- trigonal Ti3V2S2Se8 (P3m1, trigonal): r²SCAN theoretical electronic band gap 0.00 eV
- rhombohedral InGaCuO4 (R3m, rhombohedral), +2% uniaxial strain along [0001]: GGA-PBEsol electronic DOS in a window of about ±0.2 eV centered on the Fermi energy 0.388 states/eV per atom, DOS spin polarization near EF -79.76 %, largest atomic spin magnetic moment 0.607 μB, strain-induced change in total energy 1.743 meV/atom, σ_uniaxial (tensile > 0) 2.118 GPa
- orthorhombic In3Sn (Cmmm, orthorhombic), +1.5% biaxial strain in the (010) plane, other dimensions held: PET-OMAD-S (machine-learned potential) (remark: doubtful: it relaxed to a cell whose proportions differ from the given one's by over 8%) strain-induced change in total energy 3.164 meV/atom, average in-plane normal stress (+ tensile, − compressive) 1.259 GPa
- rock-salt NaCl (Fm-3m), at 1 GPa: HSE06@PBE theoretical minimum vertical band gap 6.658 eV; vs measured: NaCl (cubic, Fm-3m) at ambient pressure: band gap 8.8 eV
- monoclinic B2NP (Cm, monoclinic), +2.4% uniaxial strain along [001]: PBE+D3 strain-induced change in total energy 7.035 meV/atom, σ_uniaxial (tensile > 0) 9.757 GPa
- orthorhombic TaNi3 (Pmmn, orthorhombic): SevenNet-0 (machine-learned potential) volume 12.3 Å³ per atom; vs measured: volume 12.34 Å³/atom (diffraction)
- orthorhombic tin (Sn) (Imma, orthorhombic), -4.5% biaxial strain in the (001) plane: GGA-PBEsol maximum first-shell Sn–neighbour separation r_max 3.444 Å, εzz (z normal to the (001) plane) 4.578 %
- orthorhombic BTO, +1.5% biaxial strain in the (010) plane, other dimensions held: PET-OMat-S+D3(BJ) (machine-learned potential) strain-induced change in total energy 5.560 meV/atom, average in-plane normal stress (+ tensile, − compressive) 4.298 GPa